First-principles data

Task: estimate the LDA result for InGaAl4As6 (C222, orthorhombic) (+2.4% isotropic strain within the (001) plane).
Answer: computed band gap 0.76 eV

Q: What does rev-vdW-DF2 give for ScGe2SbTe5 (P3m1) (-1.5% biaxial strain in the (0001) plane)?
A: The computed band gap is 0.36 eV.

Q: What does r2SCAN give for bcc Fe (under biaxial strain of +2% in the (001) plane, other dimensions fixed)?
A: The computed band gap is 0.00 eV.
In the lab, unstrained Fe (Im-3m) shows a band gap of 0 eV (a metal, no gap).

Q: What does PBE give for a free-standing 2D crystal of MoTe2?
A: The computed band gap is 1.05 eV.

Q: What does GW (G₀W₀@PBE) give for γ-In2S3 (P-3m1, trigonal)?
A: The computed band gap is 1.14 eV.
In the lab, In2S3 (γ, P-3m1) shows an optical gap of 1.88 eV (300 K, As-doped, absorption).

Q: What does r2SCAN give for CeAgSb2 (P4/nmm, tetragonal)?
A: The computed band gap is 0.00 eV.
When it is measured, the band gap is 0 eV (a metal, no gap).

Task: estimate the HSE06@PBE result for CdBr2 (R-3m, rhombohedral) (at the lattice parameters of CdCl2).
Answer: computed band gap 3.78 eV
When unstrained CdBr2 (R-3m) is measured, the band gap is 4.5 eV.

Q: What does HSE06 give for SnO (Pmn21, orthorhombic)?
A: The computed band gap is 2.18 eV.
Measurements on SnO (P4/nmm) find a band gap of 0.7 eV (indirect, optical absorption).

Task: estimate the LAK result for Cu4InGa3O8 (P-3m1, trigonal).
Answer: computed band gap 1.07 eV

Task: estimate the PBE0 result for Ga3As2Sb (P3m1, trigonal).
Answer: computed band gap 0.97 eV

Q: What does PBEsol give for TaN (P63/mmc, hexagonal) (at the lattice parameters of HfN)?
A: The computed band gap is 0.00 eV.
Experimentally, unstrained TaN (ε, hexagonal B35) has a band gap of 0 eV (a metal, no gap).

Task: estimate the rev-vdW-DF2 result for SnSTe (R3m, rhombohedral).
Answer: computed band gap 0.00 eV

Task: estimate the PBE0@PBE result for InAl3B2N6 (Cm, monoclinic) (at the lattice parameters of GaAl3B2N6).
Answer: computed band gap 3.31 eV

Q: What does PBE give for TaZn2 (P63/mmc)?
A: The computed band gap is 0.00 eV.

Q: What does PBEsol0 give for HgZn2SeTe2 (P3m1) (-2.4% biaxial strain in the (0001) plane)?
A: The computed band gap is 0.56 eV.

Task: estimate the B3PW91 result for ordered HgS0.5Se0.5 (P3m1, trigonal) (under biaxial strain of +2.4% in the (0001) plane, other dimensions fixed).
Answer: computed band gap 0.00 eV